| Compound | Symmetry | System | observed | Functional | Remark | Result |
|---|---|---|---|---|---|---|
| Co3PdSi4 | R3 | +1% biaxial strain in the (10-10) plane | - | PBEsol | - | cell volume per atom 11 Å³/atom |
| MgCuPI | P4/mmm | on the lattice of MgCuPBr | - | PBE | - | DOS near EF (about ±0.2 eV) 0.552 states/eV per atom; second-order elastic constant C11 91.26 GPa; second-order elastic constant C12 131.0 GPa; second-order elastic constant C13 35.05 GPa; second-order elastic constant C33 238.4 GPa; second-order elastic constant C44 13.59 GPa |
| tin germanide (SnGe) | F-43m, No. 216 | pressurized to 4 GPa | - | MACE-MPA-0 (machine-learned potential) | - | K0 91 GPa |
| Li3In intermetallic | Fm-3m, No. 225 | -3% [110] uniaxial strain | - | SevenNet-0 (machine-learned potential) | - | cell volume per atom 19 Å³/atom |
| tantalum cobalt phosphide (TaCo2P) | I41/amd, No. 141 | - | - | PBE | - | enthalpy of formation -0.5 eV per atom |
| indium lithium oxide (InLiO) | C2/m, No. 12 | - | - | PBEsol | - | DOS near EF (about ±0.4 eV) 0.173 states/eV per atom |
| orthorhombic PVO4 | Cmcm, No. 63 | uniaxial ε_[100] = -3.6%, ε⊥ = 0 | PVO4 (Cmcm): ordered moment 0.8 μB (for V, at 2 K, by neutron diffraction, on a powder) | r²SCAN | not the ground state | largest atomic spin magnetic moment 1.885 μB |
| cesium lithium lead chloride (CsLiPb2Cl6) | P4/mmm, No. 123 | - | - | PBE | - | directionally averaged hole effective mass (harmonic mean) 0.240 m₀ |